First-principles data

- RuCoNi2 (11-20) in P-6m2, 7.6 Å slab: BEEF-vdW density of states within about 0.2 eV of the Fermi level 1.555 states/eV per atom, spin polarisation near the Fermi level -35.99 %, largest spin moment on one atom 1.913 μB
- Zr2Al3 (100) in Fdd2, 11.9 Å slab: DFT (PBEsol) density of states within about 0.2 eV of the Fermi level 0.692 states/eV per atom
- CaRhSiN in P4/nmm: hybrid DFT (HSE06) density of states within about 0.2 eV of the Fermi level 0.121 states/eV per atom
- Ti2VC3 (100) in I4/mmm, 6.0 Å slab: DFT (r2SCAN) density of states within about 0.2 eV of the Fermi level 0.487 states/eV per atom
- LaRhGeO in P4/nmm: MS0 density of states within about 0.2 eV of the Fermi level 0.268 states/eV per atom
- HfPd2Cu (110) in P4/mmm, 9.4 Å slab: TM (remark: doubtful) density of states within about 0.2 eV of the Fermi level 0.410 states/eV per atom
- HfAsP in P4/nmm: r2SCAN+SOC density of states within about 0.2 eV of the Fermi level 0.328 states/eV per atom
- Au2In2SnBi in R3m: vdW-DF3-opt2 density of states within about 0.2 eV of the Fermi level 0.367 states/eV per atom
- rock-salt CrN in Fm-3m: PBEsol+SOC (remark: not the ground state) density of states within about 0.2 eV of the Fermi level 1.225 states/eV per atom, largest spin moment on one atom 1.849 μB, largest orbital moment on one atom, in size 0.035 μB; vs observed: ordered moment = 2.4 μB (for Cr, in the orthorhombic phase below the Néel point, by neutron diffraction)
- Ba3Mg2 in P4/mmm: DFT (LDA) density of states within about 0.2 eV of the Fermi level 0.917 states/eV per atom
- Sr2CaAg6, (10-10) film, about 7 Å thick ({11-20} on the underlying hexagonal axes), with Au for the outermost Ag: GAM density of states within about 0.2 eV of the Fermi level 0.344 states/eV per atom
- Pt2PdGe4 (11-20) in R-3m, 9.9 Å slab: hybrid DFT (HSE06) density of states within about 0.2 eV of the Fermi level 0.318 states/eV per atom
- La2Au4Ag3, (001) thin film, roughly 7 angstroms thick, using the ordered phase's crystallographic axes, outermost gold atoms replaced by platinum: vdW-DF3-opt1 (remark: doubtful) density of states within about 0.2 eV of the Fermi level 0.524 states/eV per atom
- MoPd12 in Im-3, (001) surface, 11.0 Å film: WC density of states within about 0.2 eV of the Fermi level 1.090 states/eV per atom
- Ta5W6Mo (001) in Immm, 20.3 Å slab: DFT (PBEsol) density of states within about 0.2 eV of the Fermi level 0.646 states/eV per atom
- Ti2TaAl3 (010) in Cmmm, 11.9 Å slab: DFT (PBEsol) density of states within about 0.2 eV of the Fermi level 0.746 states/eV per atom
- TiNi2Cu in Pmmn: DFT (r2SCAN) density of states within about 0.2 eV of the Fermi level 0.515 states/eV per atom
- HfAu5 (100) in C2/m, 4.4 Å slab: r2SCAN+SOC density of states within about 0.2 eV of the Fermi level 0.453 states/eV per atom
- ScNbB3 in Cmcm: r2SCAN+D3(BJ) density of states within about 0.2 eV of the Fermi level 0.279 states/eV per atom
- MnSbTe (001) in P2_1/c, 8.9 Å slab: WC (remark: doubtful) density of states within about 0.2 eV of the Fermi level 0.522 states/eV per atom, spin polarisation near the Fermi level 7.93 %, largest spin moment on one atom 3.140 μB
- Ca2Ag3In2 (100) in C2/m, 5.1 Å slab: DFT (LDA) (remark: doubtful) density of states within about 0.2 eV of the Fermi level 0.518 states/eV per atom
- Sr2YCu3O6, (101) film, about 11 Å thick (on the ordered crystal's own axes): DFT (PBEsol) density of states within about 0.2 eV of the Fermi level 0.298 states/eV per atom
- Mo2Zn in P-3m1, (10-10) surface, 11.5 Å film: DFT (r2SCAN) density of states within about 0.2 eV of the Fermi level 0.730 states/eV per atom
- V3Ga2, (100) thin film, approx. thickness 10 Å, In instead of the outermost Ga: HISS density of states within about 0.2 eV of the Fermi level 0.501 states/eV per atom